formula  space group  system  theory  remark  result  lab value
Al$_4$N$_3$P  P3m1  -  HSE06  -  density of states within about 0.2 eV of the Fermi energy 0.018 states/eV per atom  -
NbPt2SSe5  P3m1  -  r²SCAN+rVV10  -  density of states within about 0.2 eV of the Fermi energy 0.276 states/eV per atom  -
Au$_2$Mn  C2/m  -  r²SCAN  -  density of states within about 0.4 eV of the Fermi energy 0.318 states/eV per atom; near-E$_F$ spin polarization -11.71 %; highest Γ-point phonon frequency of the simulation cell 205.5 cm-1; maximum atom-resolved spin moment 4.212 μB  Au2Mn (CaC2 type, I4/mmm): ordered moment 3 μB (for Mn)
Ca3STe2  P-3m1  -  MS-B86bl  -  volume per atom 30 Å3/atom  -
AgAuNa$_2$S$_2$  P-6m2  -  r²SCAN  -  volume per atom 21 Å3/atom  -
Mo$_3$S$_7$SnTe  P3m1  -  rVV10  -  heat of formation -0.6 eV atom⁻¹  -
GeSi$_5$  I-4m2  uniaxial strain ∥ [001]: -2.4%  GGA-PBEsol  -  E$_{strain}$ 4.211 meV atom⁻¹; uniaxial stress (+ tensile, − compressive) -2.687 GPa  -
Ga$_3$Ir$_2$Ti$_3$  P-62m  -  LDA  -  density of states within about 0.2 eV of the Fermi energy 0.429 states/eV per atom  -
Br$_5$Cs$_2$OTa  I4mm  -  RS-DDH  -  calculated E$_g$ 4.4 eV  -
CdI$_2$O$_2$Pb$_2$  C2/m  -  LDA  without LO-TO splitting  highest-frequency Γ mode without LO–TO splitting 433 cm-1  -
CFeY  P4/nmm  -  r²SCAN  -  lattice parameter a 3.378 angstrom; cell parameter along the c axis 7.745 angstrom; crystallographic density D$_x$ 5.891 g cm⁻³; ⟨d$_{NN}$⟩ 2.216 angstrom; avg. distance from C to its 4 NNs 1.953 angstrom  -
Au$_3$Mg$_2$Nb  P4/mmm  -  HSE06  -  calculated E$_g$ 0.0 eV  -
GaRh$_2$Ta  I4/mmm  in the unit cell of HfRh$_2$Ga  r²SCAN  -  density of states within about 0.2 eV of the Fermi energy 0.604 states/eV per atom; Fermi velocity averaged over the Fermi surface 2.919 10⁵ m/s; c-axis unscreened plasma energy 4.568 eV; (ρλ)_avg over directions 17.35 10⁻¹⁶ Ω m²; product of resistivity and electron mean free path along the c direction 11.27 10⁻¹⁶ Ω m²  -
KRbCaZn2Se4  Cm  -  r²SCAN  doubtful  hole effective mass m$_h$* harmonically averaged over directions 0.806 m_e  -
InO  I4/mmm  +2% biaxial strain in the (001) plane, other dimensions held  PET-OMAD-S+D3(BJ) (machine-learned potential)  -  E$_{strain}$ 8.915 meV atom⁻¹; ⟨σ$_∥$⟩ (tension positive) 3.825 GPa  -
CrF$_6$W  R-3  -  HISS  -  calculated E$_g$ 2.7 eV  -
MgNSbSr$_2$  P4/mmm  -  GGA-PBEsol  -  Θ$_D$ (elastic) 350.4 K  -
As$_2$GaIn$_3$N$_2$  P3m1  -  PET-MAD-S 1.6 (machine-learned potential)  -  K$_0$ 87 GPa  -
Mn$_6$N  P-31m  -1.6% biaxial strain parallel to (0001)  PBEsol+DMFT  -  long-time d-shell moment in the paramagnet (maximum over sites) 0.533 μB; largest instantaneous d-electron local moment 2.123 μB; mass enhancement factor 1.699  -
Cu$_2$LaPt$_3$  P6/mmm  -  optB88-vdW  -  calculated E$_g$ 0.0 eV  -
Ni$_3$O$_6$Pt  R3  +2% biaxial strain parallel to (0001)  GGA-PBEsol  without LO-TO splitting  highest-frequency Γ mode without LO–TO splitting 588 cm-1  -
Hg$_2$MgO$_4$Zn  Cm  -  MACE-MPA-0 (machine-learned potential)  -  heat of formation -1.2 eV atom⁻¹  -
Ni3ZnAl2  P4/mmm  -  r²SCAN  -  volume per atom 12 Å3/atom  -
GaSc2Al2N5  C2  -  HSE06  -  heat of formation -1.3 eV atom⁻¹  -
HfLa$_2$O$_6$Sr  R3  -  GGA-PBEsol  -  average electron effective mass 0.57 m_e  -
Al$_2$As$_2$GaP  I-4m2  uniaxial strain ∥ [001]: -1%  vdW-DF3-opt1  -  E$_{strain}$ 0.526 meV atom⁻¹; uniaxial stress (+ tensile, − compressive) -0.754 GPa  -
Ga$_4$S$_4$SeTe  Imm2  -  LDA  -  volume per atom 24 Å3/atom  -
Cu$_2$Sn$_2$Sr  C2/m  +2% strain along [001], no Poisson relaxation  GGA-PBEsol  without LO-TO splitting  highest-frequency Γ mode without LO–TO splitting 199 cm-1  -
Cl$_6$HfHg  R-3  uniaxial strain ∥ [0001]: +3%  HISS  -  calculated E$_g$ 3.9 eV  -
P$_3$Sb  R3  -  GGA-PBEsol  -  volume per atom 21 Å3/atom  -
FI$_3$Rb$_2$V  Immm  -  HSEsol  -  magnetic moment 0.4 μB/atom  -
gray tin (Sn)  -  -  GGA-PBEsol  -  volume per atom 35 Å3/atom  volume 34.19 Å³/atom (diffraction)